Computed values

We ran r2SCAN with spin-orbit coupling on ZnTe (zinc telluride) (r2SCAN+rVV10 optimized structure) (remark: by independent particles and with the shift to HSE06's gap) and found that its ε_∞ is 7.45. Experiment gives ZnTe (F-43m) an electronic permittivity of 7.28.
We ran DFT (r2SCAN) on anglesite (PbSO4) [Pnma] and found that its ε_∞ is 3.52.
We ran PBE+D3 on perovskite gadolinium scandate and found that its ε_∞ is 4.99.
When sanbornite (barium disilicate) is calculated with DFT (LDA), the ε_∞ is 2.84.
When rutile (titanium dioxide) is calculated with revPBE+D3, the ε_∞ is 7.79. Measurements on TiO2 (P42/mnm) find an electronic permittivity of 6.34 (average over crystal directions).
We ran PBE+D3 on scheelite-type barium molybdate [#88] and found that its ε_∞ is 3.56.
We ran BLYP on PrScO₃ (praseodymium scandate) [#62] and found that its ε_∞ is 4.82.
When cubic nickel(II) oxide (based on the r²SCAN + U crystal structure) is calculated with DFT-PBEsol (remark: on the structure from r²SCAN+U), the ε_∞ is 21.2. Experimentally, it has an electronic permittivity of 5.4.
When orthorhombic terbium manganite is calculated with revPBE+D3, the ε_∞ is 8.44. Experiment gives it an electronic permittivity of 5.4 (orthorhombic perovskite, single crystal, along c, fit to infrared reflectivity).
When monoclinic lithium carbonate is calculated with BLYP, the ε_∞ is 2.34.
When orthorhombic lead hafnate [#55] is calculated with DFT (LDA), the ε_∞ is 6.19.
When Sr₂Nb₂O₇ (strontium pyroniobate) [#36] (r2SCAN+rVV10 optimized structure) is calculated with DFT (r2SCAN), the ε_∞ is 4.38.
We ran DFT-PBEsol on GaN (gallium nitride) (structure relaxed at the r²SCAN level) (remark: on the structure from r²SCAN) and found that its ε_∞ is 5.90. In experiments on it, the electronic permittivity is 5.35 (wurtzite, high-frequency).
When SmPO4 [P21/c] is calculated with B3LYP, the ε_∞ is 3.14.
We ran DFT (r2SCAN) on B1 lead selenide (r2SCAN+rVV10 optimized structure) and found that its ε_∞ is 17.6. In experiments on PbSe (Fm-3m), the electronic permittivity is 25.2 (NaCl type, 77 K).
We ran RPBE on gamma(H)-MoBi₂O₆ (remark: it relaxed far from the starting structure) and found that its ε_∞ is 4.17.
When LiF [Fm-3m] (on the r2SCAN structure) is calculated with r2SCAN with independent particles and G0W0's gap, the ε_∞ is 1.80. Experimentally, LiF (Fm-3m) has an electronic permittivity of 1.96.
We ran revPBE+D3 on Ca₃Ga₃TaSi₂O₁₄ (CTGS) [#150] and found that its ε_∞ is 3.49.
We ran hybrid DFT (HSE06) on CsCl-type thallium(I) chloride and found that its ε_∞ is 4.61. In experiments on it, the electronic permittivity is 5.1 (square of refractive index).
We ran BLYP on Ti₄Sm₂BaO₁₂ [#6] and found that its ε_∞ is 5.59.
We ran PBE+D3 on LiGdF4 [I41/a] and found that its ε_∞ is 2.44.
We ran DFT (r2SCAN) on C [Fd-3m] (on the r2SCAN+D4 structure) and found that its ε_∞ is 5.77. Measurements on C (Fd-3m) find an electronic permittivity of 5.7 (diamond, from n squared).
We ran DFT (LDA) on hübnerite (manganese tungstate) and found that its ε_∞ is 14.3. Measurements on MnWO4 (P2/c) find an electronic permittivity of 6.25 (monoclinic wolframite-type, single crystal, along c, 10 K, polarized infrared reflectivity).
When BaMgF₄ (barium magnesium fluoride) [#36] (structure relaxed with r2SCAN+D4) is calculated with DFT (r2SCAN), the ε_∞ is 2.23.
We ran r2SCAN with independent particles and r2SCAN's gap on aragonite calcium carbonate [#62] (structure relaxed at the r²SCAN level) and found that its ε_∞ is 2.96. Measurements on CaCO3 (R-3c) find an electronic permittivity of 2.63 (in the basal plane, infrared reflectance).
We ran BLYP on green phase Er211 and found that its ε_∞ is 6.21.
When rocksalt cesium fluoride [#225] is calculated with r2SCAN+D3, the ε_∞ is 2.29. In experiments on it, the electronic permittivity is 2.16.
When zinc aluminate spinel [#227] (r2SCAN+rVV10 optimized structure) is calculated with DFT (r2SCAN), the ε_∞ is 3.22.
When MgO [Fm-3m] is calculated with DFT (r2SCAN), the ε_∞ is 3.00. In experiments on it, the electronic permittivity is 3.01.
When BaCuB2O5 [C2] is calculated with PBEsol+U (remark: on the crystal relaxed again in that, with a U of 7 eV on Cu), the ε_∞ is 3.47.
When CdIn2S4 [Fd-3m] is calculated with PBE+D3, the ε_∞ is 7.15. In the lab, it shows an electronic permittivity of 6.5.
We ran DFT (r2SCAN) on galena (lead(II) sulfide) [#225] and found that its ε_∞ is 14.0. Measurements on PbS (Fm-3m) find an electronic permittivity of 18.4 (rock-salt).